Calculated properties

MoSeTe in R3m, +2% biaxial strain in the (0001) plane, other dimensions held; GW (G0W0 from PBE); calculated lowest direct bandgap 1.561 eV
ordered Cs0.5Rb0.5Cl in No. 164; PBE0; calculated lowest direct bandgap 6.984 eV
ZnF2 in No. 136, cell parameters taken from MgF2; PBE; calculated lowest direct bandgap 3.590 eV [experiment: unstrained ZnF2 (P42/mnm): band gap = 7.0 eV]
YScN2 in No. 123; HSE06; calculated lowest direct bandgap 0.953 eV
KBiTi2O6 in No. 38; RPBE; calculated lowest direct bandgap 3.024 eV [experiment: K0.5Bi0.5TiO3 (alloy, P4mm): optical gap = 3.01 eV (ceramic, direct, (αhν)^2 plot, UV-visible Tauc plot)]
SnSi5Ge6 in Pmm2, -1% uniaxial strain along [100]; HSE06 (remark: doubtful: the step to a band edge, which was taken from another method's bands, may not hold here); calculated lowest direct bandgap 0.797 eV
HfZr3O8 in P-4m2; PBE; calculated lowest direct bandgap 4.182 eV
LiNbO3 in P4/mbm; PBE; calculated lowest direct bandgap 2.127 eV [experiment: LiNbO3 (R3c): smallest direct gap = 3.9 eV (single crystal, 298 K, direct transition)]
Mg2CdZnO4 in No. 12; PBE; calculated lowest direct bandgap 2.303 eV
rhombohedral Ba2BiTaO6, uniaxially strained by -2% along [1-100]; vdW-DF2 (remark: doubtful: the cells may differ in a second way, such as a distortion that only some of them made, so their differences needn't come from the stated change); calculated lowest direct bandgap 2.649 eV [experiment: Ba2BiTaO6 (R-3): band gap = 3.2 eV (film, 40 nm, optical absorption)]
NaLaHf2O6 in No. 123, external pressure of 9 GPa; PBE0; calculated lowest direct bandgap 6.095 eV
ordered Si0.5Ge0.5 in No. 8, uniaxially strained by +0.8% along [010]; HSE06@PBE; calculated lowest direct bandgap 1.404 eV
InPS4 in I-4, +2% biaxial strain in the (001) plane; GW (G0W0 from PBE); calculated lowest direct bandgap 3.800 eV [experiment: unstrained InPS4 (I-4): band gap = 3.44 eV]
Ba3P6N8O6 in No. 147, shear strain of +1.5% between the [1-100] and [11-20] directions; HSE06@PBE; calculated lowest direct bandgap 6.065 eV
In8TeSSe6 in R3m; r2SCAN+D3(BJ); calculated lowest direct bandgap 0.718 eV
cubic GaP; PBE0; calculated lowest direct bandgap 3.467 eV [experiment: smallest direct gap = 2.77 eV (E0 transition)]
ordered Ga0.25Al0.75N in No. 215, -1% biaxial strain parallel to (001); HSE06@PBE; calculated lowest direct bandgap 4.618 eV [experiment: Ga0.25Al0.75N (alloy, wurtzite, P63mc): band gap = 5.25 eV (film, 300 K, deep-UV photoluminescence)]
BaTiO3 in No. 221, cell parameters taken from PbTiO3; HSE06; calculated lowest direct bandgap 3.355 eV [experiment: unstrained BaTiO3 (Pm-3m): band gap = 3.41 eV (thermal gap from high-temperature equilibrium conductivity (above 600 C), conductivity minimum vs PO2)]
AgAlSeS in No. 24; LAK; calculated lowest direct bandgap 2.477 eV
La2YLuO6 in P3m1, -1% biaxial strain in the (0001) plane; LDA; calculated lowest direct bandgap 3.570 eV
ordered Sn0.5Si0.5O2 in No. 216; B3LYP; calculated lowest direct bandgap 4.850 eV
Cs2SBr3I3 in No. 160; PBE; calculated lowest direct bandgap 1.107 eV
AsB3O6 in C2, +3% uniaxial strain along [001], other dimensions held; LDA; calculated lowest direct bandgap 4.702 eV
Cd3SeTe2 in I-4m2; B3LYP; calculated lowest direct bandgap 1.684 eV